Calculated properties

We ran MACE-MPA-0 (machine-learned potential) on cubic Fe<sub>2</sub>Ta in Fd-3m, cubic and found that its energy of formation is -0.21 eV per atom. Experiment gives Fe2Ta (P63/mmc) a formation enthalpy of -57.8 kJ/mol.
We ran r2SCAN on tetragonal BrIK<sub>6</sub>O<sub>2</sub> in P4/mmm, tetragonal (remark: doubtful: it includes the strain energy of another functional's geometry) and found that its energy of formation is -1.51 eV per atom.
We ran r2SCAN on orthorhombic BrCrS in Pmmn, orthorhombic (remark: doubtful: it includes the strain energy of another functional's geometry) and found that its energy of formation is -1.12 eV per atom.
We ran LDA on NbMo2S3Se3 in P3m1 (remark: doubtful: it includes the strain energy of another functional's geometry) and found that its energy of formation is -0.97 eV per atom.
We ran PBE on MgCaO2 in Ama2 and found that its energy of formation is -2.68 eV per atom.
When cubic MoSn in P2<sub>1</sub>3, cubic is calculated with PBEsol, the energy of formation is 0.17 eV per atom.
When orthorhombic CuScZn in Cmcm, orthorhombic is calculated with PBEsol, the energy of formation is -0.32 eV per atom.
We ran LDA on WMoSe2Te2 in P-6m2 (remark: doubtful: it includes the strain energy of another functional's geometry) and found that its energy of formation is -0.38 eV per atom.
When Cu2FeSe3 in P-6m2 is calculated with MACE-MPA-0 (machine-learned potential) (remark: not the ground state), the energy of formation is -0.05 eV per atom.
We ran r2SCAN on orthorhombic CaHf<sub>2</sub>O<sub>5</sub> in Cmcm, orthorhombic and found that its energy of formation is -3.76 eV per atom.
When orthorhombic C<sub>4</sub>NbTa<sub>3</sub> in Cmmm, orthorhombic is calculated with PET-OMat-S (machine-learned potential), the energy of formation is -0.61 eV per atom.
We ran PBE+U on trigonal Ba<sub>3</sub>Eu<sub>2</sub>Nb<sub>4</sub>O<sub>15</sub> in P-3m1, trigonal and found that its energy of formation is -3.29 eV per atom.
We ran r2SCAN on orthorhombic O<sub>5</sub>Ta<sub>2</sub> in Cmmm, orthorhombic (remark: doubtful: it includes the strain energy of another functional's geometry) and found that its energy of formation is -3.10 eV per atom. As measured, O5Ta2 (β, orthorhombic) has a formation enthalpy of -2047.3 kJ/mol.
We ran LAK on rhombohedral Al<sub>3</sub>Ga<sub>4</sub>P<sub>7</sub> in R3m, rhombohedral (R3m order with 29% unlike pairs) (remark: doubtful: it includes the strain energy of another functional's geometry) and found that its energy of formation is -0.66 eV per atom.
When M-O<sub>4</sub>TaY in C2/c, monoclinic is calculated with PBEsol, the energy of formation is -3.35 eV per atom. As measured, it has a formation enthalpy of -2067 kJ/mol (powder, 298 K, oxide melt solution calorimetry).
When orthorhombic MgS<sub>4</sub>Zn<sub>3</sub> in Amm2, orthorhombic is calculated with PBE+D3(BJ), the energy of formation is -1.03 eV per atom.
When Pr2TiAlO6 in R-3 is calculated with PBE, the energy of formation is -3.25 eV per atom.
We ran PBEsol on orthorhombic NbO<sub>6</sub>Pb<sub>2</sub>Ti in Pmm2, orthorhombic and found that its energy of formation is -2.27 eV per atom.
We ran PBE on orthorhombic SeTe<sub>3</sub>W<sub>2</sub> in Imm2, orthorhombic (remark: doubtful: it includes the strain energy of another functional's geometry) and found that its energy of formation is -0.11 eV per atom.
When rhombohedral AgCaN<sub>2</sub>Sc in R3m, rhombohedral is calculated with PBEsol, the energy of formation is -0.59 eV per atom.
When trigonal C<sub>8</sub>Si<sub>7</sub>Ti in P3m1, trigonal is calculated with LDA, the energy of formation is -0.21 eV per atom.
When orthorhombic CuInSn<sub>2</sub> in Pmma, orthorhombic is calculated with PBE, the energy of formation is 0.10 eV per atom.
We ran optB88-vdW on tetragonal CaO<sub>6</sub>Pb<sub>2</sub>Sr in I-42m, tetragonal (remark: doubtful: it includes the strain energy of another functional's geometry) and found that its energy of formation is -1.85 eV per atom.
We ran r2SCAN+rVV10 on rhombohedral SSeW in R3m, rhombohedral (remark: doubtful: it includes the strain energy of another functional's geometry) and found that its energy of formation is -0.77 eV per atom.